formula	space group	case	experimental value	method	remark	result
LaScOs	P4/nmm, #129	-	-	DFT (r2SCAN)	doubtful: two programs disagree under PBEsol	mean nearest-neighbor separation 2.649 Å; unit cell dimension c 6.671 Å
CdGa4P4Se	R3m	-1% uniaxial strain along [0001]	-	MACE-MPA-0 (machine-learned potential)	-	elastic strain energy 0.811 meV/atom; longitudinal stress in uniaxial tension (+) or compression (−) -1.153 GPa
Sc3HfSb2C2	P3m1, #156	-	-	DFT (LDA)	-	volume 17 Å3/atom
β-cristobalite SiO2	I-42d, #122	+2% uniaxial strain along [110]	unstrained SiO2 (P3221): volume 12.58 Å³/atom (298 K, diffraction)	non-SCC DFTB (tight binding)	-	volume 14 Å3/atom
In2PTe	P4/mmm, #123	-	-	DFT (PBEsol)	doubtful: the cell and its end members may not have kept one structure	ΔE_mix vs. Fm-3m InTe and Fm-3m InP 117.1 meV/atom
SrSnSe2	Cm, #8	-	-	hybrid DFT (HSE06)	-	volume 30 Å3/atom
palmierite-type Ba3Nb2O8	-	-2% biaxial strain in the (10-10) plane	unstrained Ba3Nb2O8 (R-3m): volume 17.29 Å³/atom (diffraction)	r2SCAN+rVV10	-	volume 17 Å3/atom
BaMgC4	Cmmm, #65	on the lattice of CaMgC4	-	DFT (r2SCAN)	-	calculated lowest direct band-gap energy E_dir 1.511 eV
CaY2P	R-3m	-	-	MACE-MPA-0 (machine-learned potential)	-	bulk modulus 35 GPa
ScAuZn2	Fm-3m	-	-	optB86b-vdW	doubtful: it includes the strain energy of another functional's geometry	formation energy from the elements -0.5 eV atom⁻¹
Pb2ZnSnS4	Pmm2, #25	-	-	DFT (PBEsol)	-	frequency of the lowest Γ-point optical mode (negative values denote imaginary frequencies) -131.5 cm-1
In2AlP3	P-3m1, #164	-	-	CHGNet 0.3.0 (machine-learned potential)	-	volume 20 Å3/atom
CsLaLuF7	Amm2, #38	-	-	DFT (PBEsol)	-	calculated lowest direct band-gap energy E_dir 6.208 eV
VWSe3Te	P3m1, #156	-	-	HSE06+D3(BJ)	-	max. atomic spin moment m_s 1.144 Bohr magnetons
Y2RuNi	P4/mmm, #123	-	-	DFT (PBEsol)	-	frequency of the lowest Γ-point optical mode (negative values denote imaginary frequencies) 91.09 cm-1; phonon-limited basal-plane resistivity at 300 K 15.94 μΩ·cm; c-axis electron-phonon resistivity at 300 K 7.300 μΩ·cm; electron-phonon mass enhancement parameter λ 0.120; mean free path l_e of conduction electrons at 300 K 21.21 nm
Ni5Al3	Cmmm, #65	-	-	optB88-vdW	-	frequency of the lowest Γ-point optical mode (negative values denote imaginary frequencies) 117.0 cm-1